Simulation summary

Ga2CO (P-6m2) (on the lattice of Al2CO) was studied in LDA, where its calculated band gap equals 0.00 eV.
Within optB88-vdW, PbSnSSe (R3m) (-1% biaxial strain parallel to (0001)) is found to have a calculated band gap of 0.32 eV.
W3MoSe8 (P-6m2) was studied in r2SCAN, where its calculated band gap equals 1.06 eV.
Within HSE06@PBE, SnGe2SeTe2 (P3m1) (+1.8% [0001]/[1-100] shear strain) is found to have a calculated band gap of 0.41 eV.
Ga2AsSb (Pmm2) (+2.4% biaxial strain in the (100) plane) was studied in PBEsol+D3(BJ), where its calculated band gap equals 0.00 eV. Measurements on unstrained GaAs0.5Sb0.5 (alloy, F-43m) find a band gap of 0.81 eV.
Sn2PbSi (P21/m) was studied in PBEsol, where its calculated band gap equals 0.00 eV.
A two-dimensional (2D) nanosheet of hafnium diselenide (under an in-plane biaxial strain of +1%) was studied in HSE06, where its calculated band gap equals 1.34 eV.
Pb2SnI6 (P3m1) (+3% biaxial strain parallel to (0001)) was studied in PBE0@PBE, where its calculated band gap equals 3.24 eV.
Within HSEsol, a two-dimensional (2D) nanosheet of InGaS2 (under an in-plane biaxial strain of +2%) is found to have a calculated band gap of 2.24 eV.
TiVO4 (I-4m2) (started as I-4m2) was studied in HSE06, where its calculated band gap equals 0.00 eV.
Within HSE06@PBE, WMo3S3Se5 (P3m1) (+1.6% biaxial strain in the (0001) plane) is found to have a calculated band gap of 0.76 eV.
Within WC, TaNbW2S8 (P-6m2) is found to have a calculated band gap of 0.00 eV.
CaPbTi2O6 (P4/mmm) was studied in PBEsol, where its calculated band gap equals 1.90 eV.
wurtzite boron phosphide was studied in GW (G₀W₀@PBE), where its calculated band gap equals 1.65 eV. In experiments on BP (F-43m), the band gap is 2.0 eV (300 K).
Within PBE, MgZnTe2 (P3m1) is found to have a calculated band gap of 1.55 eV.
VFeC (P3m1) (+0.8% uniaxial strain along [0001]) was studied in r2SCAN, where its calculated band gap equals 0.00 eV.
cubic lead titanate (Pm-3m) was studied in r2SCAN, where its calculated band gap equals 1.96 eV.
Al2NP (P3m1) (-1.5% biaxial strain parallel to (0001)) was studied in PBEsol, where its calculated band gap equals 0.00 eV.
Within r²SCAN+rVV10, GeBi2P2I2 (R-3m) (remark: doubtful: the gap is so narrow that the bands may be crossed or inverted) is found to have a calculated band gap of 0.13 eV.
Within PBEsol, GeSiO4 (C2221) (+2% biaxial strain in the (001) plane) is found to have a calculated band gap of 4.31 eV.
Rb3CrF6 (I4/mmm) was studied in PBEsol, where its calculated band gap equals 1.93 eV.
Within AM05, BaCaRu2O6 (Imm2) (with the lattice vectors of BaSrRu2O6) is found to have a calculated band gap of 0.00 eV.
Within PBEsol, RbAu3S2 (C2/m) is found to have a calculated band gap of 1.25 eV.
Hf3ZrO8 (P-4m2) was studied in HSE06@PBE, where its calculated band gap equals 6.41 eV.
MoGeSi (I4mm) (+2.4% biaxial strain parallel to (110), zero out-of-plane strain) was studied in LDA, where its calculated band gap equals 0.00 eV.
Within PBE, KCoNiIn9 (P-6m2) (+2.4% biaxial strain parallel to (10-10)) is found to have a calculated band gap of 0.00 eV.
Within HSE06, ScGaO3 (Cm) (-2.4% biaxial strain parallel to (010)) is found to have a calculated band gap of 4.83 eV.
Ba2Mn3As2O2 (I-4m2) was studied in r2SCAN, where its calculated band gap equals 0.00 eV.
InAlO3 (P63/mmc) was studied in PBE, where its calculated band gap equals 2.38 eV.
Ga2CS (R3m) (+2% [0001] uniaxial strain) was studied in GW (G₀W₀@PBE), where its calculated band gap equals 1.54 eV.
A two-dimensional (2D) nanosheet of AsGaSe2Te was studied in PBEsol, where its calculated band gap equals 0.00 eV.
Ni3Ru4 (I4/mmm) was studied in PBEsol, where its calculated band gap equals 0.00 eV.